- PbCuPF (P4/mmm): PET-MAD-S 1.6 (machine-learned potential) (remark: without LO-TO splitting) top zone-centre optical mode 363 cm⁻¹
- ScGe2NbO6 (Amm2): DFT (PBE) (remark: without LO-TO splitting) top zone-centre optical mode 735 cm⁻¹
- GeCl2, sheet: revPBE (remark: without LO-TO splitting) top zone-centre optical mode 243 cm⁻¹
- cubic perovskite SrSnO3: PET-OMAD-S (machine-learned potential) (remark: without LO-TO splitting) top zone-centre optical mode 690 cm⁻¹
- Ge9C (R3m): PET-MAD-S 1.6 (machine-learned potential) (remark: without LO-TO splitting) top zone-centre optical mode 634 cm⁻¹
- Na2O (Pn-3m), with the lattice vectors of Ag2O: DFT-LDA (remark: without LO-TO splitting) top zone-centre optical mode 613 cm⁻¹
- AuCuIn (P3m1): MACE-MPA-0 (machine-learned potential) (remark: without LO-TO splitting) top zone-centre optical mode 157 cm⁻¹
- cubic WO3, +0.75% (001) biaxial strain: DFT (PBEsol) (remark: without LO-TO splitting) top zone-centre optical mode 571 cm⁻¹
- Sr3GeTe (P3m1): MACE-MPA-0 (machine-learned potential) (remark: without LO-TO splitting) top zone-centre optical mode 188 cm⁻¹
- zinc-blende AlP (F-43m), +1.2% strain applied along the [110] axis: r2SCAN meta-GGA (remark: without LO-TO splitting) top zone-centre optical mode 438 cm⁻¹ [measured: unstrained AlP (zincblende, F-43m): zone-centre TO phonon = 439.4 cm⁻¹ (single crystal)]
- Mn2Fe3Ni3 (Pmm2): PET-OMat-S (machine-learned potential) (remark: without LO-TO splitting) top zone-centre optical mode 285 cm⁻¹
- hexagonal-diamond Ge, -2.25% strain applied along the [11-20] axis: PET-OMAD-S (machine-learned potential) (remark: without LO-TO splitting) top zone-centre optical mode 289 cm⁻¹ [measured: unstrained Ge (4-layer polytype, P63/mmc): highest zone-centre phonon = 299 cm⁻¹ (powder, Raman)]
- cuprite Cu2O: PET-OMat-S (machine-learned potential) (remark: without LO-TO splitting) top zone-centre optical mode 618 cm⁻¹ [measured: highest zone-centre phonon = 605 cm⁻¹ (cuprite, single crystal, infrared reflectance with Kramers-Kronig transformation)]
- ordered Sn0.5Ge0.5Se0.5Te0.5 (R3m): rVV10 (remark: without LO-TO splitting) top zone-centre optical mode 163 cm⁻¹
- B3NP2 (Imm2): PET-OMAD-S (machine-learned potential) (remark: without LO-TO splitting) top zone-centre optical mode 976 cm⁻¹
- MoSi2-type Au2Al (I4/mmm), -3% strain applied along the [001] axis: EAM (force field) (remark: without LO-TO splitting) top zone-centre optical mode 238 cm⁻¹